Computed values

Formula & Symmetry & Case & Functional & Remark & Result & experiment \\
\hline
CaMg2P2 & P-3m1 & - & PET-OMat-S (machine-learned potential) & - & formation energy -1.0 eV/atom & - \\
cubic Ca$_{2}$AlTaO$_{6}$ & No. 225 & - & HSE06+BSE & - & binding energy of the lowest direct exciton 0.639 eV; refractive index at 589 nm with excitons 2.133 & - \\
tetragonal ordered Rb$_{0.5}$K$_{0.5}$AuC$_{2}$ & No. 139 & - & DFT-PBEsol & - & hole mass (harmonic mean over directions) 0.700 m_e; shear modulus (Hill average) 18.29 GPa; Young's modulus (Hill average) 47.21 GPa; highest zone-centre vibration of the computed cell 1987 cm⁻¹; energy of mixing from KAuC2 and RbAuC2 in the P4/mmm structure 4.182 meV/atom; Poisson's ratio (Hill average) 0.291 & - \\
cubic ZrAuGa & No. 216 & -0.75% uniaxial strain along [001] & hybrid DFT (HSE06) & - & calculated band gap 0.9 eV & - \\
orthorhombic ScAlGa & No. 63 & - & DFT (r2SCAN) & - & density 4.327 g/cm³; mean distance to the nearest neighbour 2.685 Å; lattice constant a 3.943 Å; lattice constant b 9.924 Å; lattice constant c 5.557 Å; mean distance from the Ga site to its 9 nearest neighbours 2.771 Å & - \\
rhombohedral ordered Sn$_{0.125}$Si$_{0.375}$Ge$_{0.5}$ & No. 160 & - & DFT (r2SCAN) & - & formation energy 0.1 eV/atom & - \\
cubic ZrCu$_{4}$Al & No. 216 & - & DFT (LDA) & - & density of states within about 0.2 eV of the Fermi level 0.597 states/eV per atom & - \\
cubic CsK$_{2}$As & No. 225 & - & hybrid DFT (HSE06) & doubtful: it includes the strain energy of another functional's geometry & formation energy -0.3 eV/atom & - \\
hexagonal HgO & - & +1.6% uniaxial strain along [0001] & HSE06+D3 & - & lattice constant a 3.660 Å; lattice constant c 8.994 Å; density 10.34 g/cm³; mean transverse strain -0.344 % & unstrained HgO (P3121): a = 3.577, c = 8.681 Å (diffraction); unstrained HgO (trigonal, P3121): density = 11.14 g/cm³ \\
monoclinic HfTaIr$_{2}$ & No. 6 & - & SG4 & - & calculated band gap 0.0 eV & - \\
cubic LuH$_{2}$ & - & - & hybrid DFT (HSE06) & - & density of states within about 0.2 eV of the Fermi level 0.161 states/eV per atom; mean Fermi velocity 8.727 10⁵ m/s & - \\
BaCd2AgZn & Fmm2 & - & DFT (r2SCAN) & - & density of states within about 0.4 eV of the Fermi level 0.592 states/eV per atom & - \\
orthorhombic Y$_{2}$NiAg & No. 38 & +6.75% shear strain between [001] and [100] & AM05 & - & density of states within about 0.2 eV of the Fermi level 0.664 states/eV per atom; mean Fermi velocity 3.859 10⁵ m/s; energy relative to the unstrained cell 8.535 meV/atom; shear stress 1.873 GPa & - \\
orthorhombic InGaBP$_{3}$ & No. 44 & - & DFT (r2SCAN) & - & calculated band gap 0.6 eV & - \\
hexagonal SnSTe & No. 186 & +2% uniaxial strain along [1-100] & r2SCAN+rVV10 & - & density of states within about 0.2 eV of the Fermi level 0.183 states/eV per atom & - \\
rhombohedral RhCu$_{5}$ & No. 155 & - & TM & - & density of states within about 0.2 eV of the Fermi level 0.463 states/eV per atom & - \\
tetragonal ordered Sn$_{0.5}$Ge$_{0.5}$N & No. 122 & - & hybrid DFT (HSE06) & - & formation energy 0.5 eV/atom & - \\
rhombohedral Ga$_{5}$AlP$_{2}$As$_{4}$ & No. 146 & +1.2% uniaxial strain along [1-100] & hybrid DFT (HSE06) & - & lattice constant a 6.906 Å; lattice constant c 19.52 Å; density 4.592 g/cm³; mean distance to the nearest neighbour 2.411 Å; shortest distance from P to its first shell of neighbours 2.387 Å; longest distance from P to its first shell of neighbours 2.402 Å & - \\
tetragonal ordered AlP$_{0.75}$As$_{0.25}$ & No. 115 & +0.8% uniaxial strain along [100] & DFT (r2SCAN) & - & calculated smallest direct gap 1.786 eV & - \\
tetragonal TiSi & No. 123 & - & DFT-PBEsol & - & lowest optical phonon at the zone centre (negative if imaginary) 230.3 cm⁻¹ & - \\
BaPdAlSi2 & I-4m2 & on the lattice of CaPdAlSi2 & hybrid DFT (HSE06) & - & density of states within about 0.2 eV of the Fermi level 0.204 states/eV per atom & - \\
rhombohedral Bi$_{2}$Te$_{3}$ & - & -3% uniaxial strain along [11-20] & r2SCAN+D3(BJ) & - & volume 35 Å³/atom & unstrained Bi2Te3 (R-3m): volume = 33.95 Å³/atom (diffraction) \\
orthorhombic Pb$_{2}$HgSSe$_{2}$ & No. 44 & - & DFT (r2SCAN) & - & volume 27 Å³/atom & - \\
Yb4AgPt3Sb4 & P-43m & - & PET-OMat-S (machine-learned potential) & - & bulk modulus 91 GPa & - \\